Sr11Ge4N6 (P4/nbm): theory against experiment

Volume
- calculated, r²SCAN: 23.64 Å³/atom
- expt.: 23.56 Å³/atom (173 K, diffraction)